First-principles data

1. Nb3Al (P4/mmm): MS2 (remark: doubtful) ⟨v_F⟩ 3.387 10⁵ m/s
2. RuIr3 (Pm-3m), on the lattice of FeIr3: MS-B86bl (remark: doubtful) ⟨v_F⟩ 7.035 10⁵ m/s
3. WCu2Zn (P4/mmm): LDA (remark: doubtful) ⟨v_F⟩ 6.377 10⁵ m/s
4. CuAg (Pmma): LDA (remark: doubtful) ⟨v_F⟩ 9.349 10⁵ m/s
5. Ru: MS-PBEl (remark: doubtful) ⟨v_F⟩ 6.709 10⁵ m/s
6. InBi2 (P6/mmm): rev-vdW-DF2 (remark: doubtful) ⟨v_F⟩ 10.22 10⁵ m/s
7. CaNiO2 (P4/mmm), at 8 GPa: PBEsol (remark: doubtful) ⟨v_F⟩ 2.471 10⁵ m/s, spin polarization near the Fermi level -46.40 %, highest spin magnetic moment among all atomic sites 0.315 μB
8. CoPtNi2 (P4/mmm): LDA (remark: doubtful) ⟨v_F⟩ 2.470 10⁵ m/s
9. CaIn2Bi (P4/mmm): HLE17 (remark: doubtful) ⟨v_F⟩ 7.181 10⁵ m/s
10. Y2IrZn (P4/mmm): PBEsol (remark: doubtful) ⟨v_F⟩ 5.257 10⁵ m/s
11. AsSe (P6_3/mmc), at 4.5 GPa: r²SCAN ⟨v_F⟩ 6.171 10⁵ m/s
12. PdTe (F-43m): optB88-vdW (remark: doubtful) ⟨v_F⟩ 6.653 10⁵ m/s
13. LaYAl2 (Fm-3m): HSE06 (remark: doubtful) ⟨v_F⟩ 6.729 10⁵ m/s
14. PtGe (P6_3/mmc), on the lattice of ZrGe: PBEsol (remark: doubtful) ⟨v_F⟩ 6.621 10⁵ m/s
15. Ni2CuGa (P4/mmm): LDA (remark: doubtful) ⟨v_F⟩ 3.898 10⁵ m/s
16. AuCu3-type YTl3 (Pm-3m): r²SCAN+rVV10 ⟨v_F⟩ 7.510 10⁵ m/s
17. SrPd2In (R-3m): WC (remark: doubtful) ⟨v_F⟩ 6.898 10⁵ m/s
18. NiAg3 (I4/mmm): revTPSS ⟨v_F⟩ 5.368 10⁵ m/s
19. L12 FePd3, at 7.5 GPa: PBEsol (remark: doubtful) ⟨v_F⟩ 2.753 10⁵ m/s
20. L12 PtCo3: TM (remark: doubtful) ⟨v_F⟩ 3.090 10⁵ m/s
21. Nb3In (P4/mmm): r²SCAN+SOC (remark: doubtful) ⟨v_F⟩ 3.211 10⁵ m/s
22. KErO2 (R-3m), +1.6% uniaxial strain along [0001]: LDA ⟨v_F⟩ 0.366 10⁵ m/s, spin polarization near the Fermi level -100 %, highest spin magnetic moment among all atomic sites 2.824 μB
23. MnPtPd2 (P4/mmm): PBEsol (remark: doubtful) ⟨v_F⟩ 3.034 10⁵ m/s
24. HgSbAs (P3m1): optB88-vdW (remark: doubtful) ⟨v_F⟩ 8.456 10⁵ m/s
25. Pd: rSCAN ⟨v_F⟩ 2.904 10⁵ m/s
26. TiRh3 (Pm-3m), +3.6% biaxial strain in the (110) plane, other dimensions held: PBEsol ⟨v_F⟩ 3.665 10⁵ m/s, E_strain 62.45 meV/atom, average in-plane normal stress (+ tensile, − compressive) 18.44 GPa
27. Co2FeSi (Fm-3m): optPBE-vdW ⟨v_F⟩ 2.093 10⁵ m/s, spin polarization near the Fermi level -69.16 %, highest spin magnetic moment among all atomic sites 2.728 μB; vs experimental value: ordered moment 2.6 μB (L2_1 full Heusler, for Fe, 300 K, XMCD at L2)
28. AuSnSb (F-43m): PBEsol ⟨v_F⟩ 6.958 10⁵ m/s
29. ordered Mg0.5Zn0.5In (R-3m): v2-sregTM (remark: doubtful) ⟨v_F⟩ 11.35 10⁵ m/s
30. B3 HfN: revTPSS (remark: doubtful) ⟨v_F⟩ 7.579 10⁵ m/s
31. Heusler FeCo2Ge (Fm-3m): r²SCAN ⟨v_F⟩ 9.720 10⁵ m/s, spin polarization near the Fermi level 93.45 %, highest spin magnetic moment among all atomic sites 3.103 μB
32. Au2CuIn (P4/mmm), on the lattice of Ni2CuIn: PBEsol (remark: doubtful) ⟨v_F⟩ 12.52 10⁵ m/s